Within vdW-DF3-opt1, rock salt TlBr [No. 225] (remark: without LO-TO splitting) is found to have a top zone-centre optical mode of 66 cm-1. In the lab, TlBr (Pm-3m) shows a zone-centre TO phonon of 43 cm⁻¹ (infrared reflectivity oscillator fit).
Within vdW-DF3-opt2, Mg3Te2S [No. 9] is found to have a V/N of 29.6 Å³ per atom.
K5H4Br [Immm] was studied in r²SCAN, where its average electron effective mass equals 0.63 m0.
Within r2SCAN+SOC, V5RhZn2 [P-4m2] is found to have a density of states within about 0.2 eV of the Fermi energy of 1.120 states/eV per atom.
Within SevenNet-l3i5+D3(BJ) (machine-learned potential), Li3Au3HF5 [Cm] is found to have a Debye characteristic temperature from elastic data of 219.3 K.
Within LDA, V6N2O [P-31m] is found to have a density of states within about 0.2 eV of the Fermi energy of 0.645 states/eV per atom.
Li2O [No. 136] (+1% biaxial strain in the (001) plane) was studied in WC, where its V/N equals 9.6 Å³ per atom. In the lab, unstrained Li2O (Fm-3m) shows a volume of 8.23 Å³/atom (diffraction).
Y3ScO6 [No. 148] was studied in r²SCAN (remark: without LO-TO splitting), where its top zone-centre optical mode equals 636 cm-1.